First-principles data

tetragonal AlFPbS2 [P4/mmm, No. 123] (+6.75% shear strain between [001] and [100]) was studied in DFT-LDA (remark: without LO-TO splitting), where its highest zone-center phonon frequency equals 502 cm-1. Within r²SCAN, TaAs [P63/mmc] is found to have a volume of 17 Å³/atom. Within GGA-PBEsol, rhombohedral AlGa3S6 [R3, No. 146] is found to have a mean electron effective mass of 0.11 m_e. Within GGA-PBE, a nanosheet of GaInSSe (-0.5% biaxial strain in its plane) (remark: doubtful) is found to have an ionization energy of 6.0 eV. As measured, GaP (F-43m) has a bulk modulus of 88 GPa (293 K). Within GGA-PBE, zinc-blende GaP [F-43m, No. 216] is found to have a bulk modulus of 77 GPa. GaSb-I was studied in GGA-PBE, where its volume equals 30 Å³/atom. Within WC, Zn2SnGeO6 [R3] (remark: doubtful: it includes the strain energy of another functional's geometry) is found to have a formation energy of -1.6 eV/atom. orthorhombic GeNa2Zn [Cmcm, No. 63] (+3.6% shear strain between [010] and [100]) was studied in r²SCAN (remark: doubtful), where its density of states within about 0.2 eV of the Fermi level equals 0.063 states/eV per atom. hexagonal BiMn3Ni3P2 [P-6, No. 174] was studied in SevenNet-l3i5 (machine-learned potential), where its shear modulus (Hill average) equals 21.46 GPa, its Young's modulus (Hill average) equals 60.28 GPa, its elastic constant C11 equals 124.6 GPa, its elastic constant C12 equals 100.8 GPa, its elastic constant C13 equals 85.64 GPa and its elastic constant C33 equals 151.1 GPa. Within GGA-PBEsol, monoclinic CdHfO7Si2 [C2, No. 5] is found to have a calculated band gap of 3.7 eV. Within PW91, tetragonal LaMnPb2 [I4/mmm, No. 139] (remark: not the ground state) is found to have a net magnetic moment of 1.0 μB/atom. Within RPBE+D3, monoclinic O4SiSn [P21, No. 4] is found to have a calculated smallest direct gap of 2.603 eV. Within PET-OMat-S (machine-learned potential), WSiC2 [P3m1] (+2.25% biaxial strain in the (0001) plane, other dimensions held) is found to have an energy relative to the unstrained cell of 17.12 meV/atom and a mean in-plane stress, positive in tension of 9.349 GPa. Within GGA-PBEsol, B3NAsSb [P3m1] is found to have a density of 5.337 g/cm³, a mean distance to the nearest neighbour of 1.871 Å, a lattice constant a of 3.297 Å, a lattice constant c of 8.036 Å and a mean distance from the N site to its 4 nearest neighbours of 1.852 Å. As measured, ZnSe0.5Te0.5 (alloy, F-43m) has a band gap of 2.3 eV. Within GW (G₀W₀@LDA), trigonal SeTeZn2 [P3m1, No. 156] is found to have a calculated smallest direct gap of 1.303 eV. As measured, unstrained NSc (Fm-3m) has a volume of 11.39 Å³/atom (diffraction). Within r²SCAN, rock-salt NSc (+3% uniaxial strain along [001]) is found to have a volume of 12 Å³/atom.